Computed values

At the r²SCAN level, Zn2O(SeO4) (space group C2/c) (spin-paired calculation) shows a ρ of 4.94 g/cm^3 and a cohesive energy per atom of 3.56 eV/atom.

At the PBE level, KMn2O4 (space group P2_1/m) shows a maximum on-site magnetic moment of 2.12 μ_B, a magnetic polarization J of 0.64 T, an absolute DOS spin polarization at EF of 100 % and an energy gain of the FM state over the most stable alternative spin configuration of 0.0 meV per magnetic atom.

According to PBEsol, La3O4 (space group P-3m1) has a calculated minimum vertical gap between the valence and conduction bands of 0.31 eV.

According to r²SCAN, ZnF2 (space group I-42d) has a total magnetic moment per atom of 0.00 μB/atom.

According to r2SCAN+U+rVV10, Fe2OF4·4H2O (space group Immm) has a ΔEf of -1.55 eV/atom.

According to PBE, Ba2MgCd3Bi4 (space group P-4m2) has a ρ of 7.35 g/cm^3, an energy relative to competing phases of 15 meV per atom, a cohesive energy per atom of 2.24 eV/atom and a DOS at EF of 0.114 per eV per atom.

At the PBEsol level, PuCoC2 (space group Amm2) shows a ΔE(f → empty bands) in the Hubbard-I limit of 1.2 eV.

At the HSE06 level, MgTe (space group Pm-3m) shows an average volume per atom of 25.2 Å^3/atom. In experiments on MgTe (P63mc), the volume is 32.42 Å³/atom (diffraction).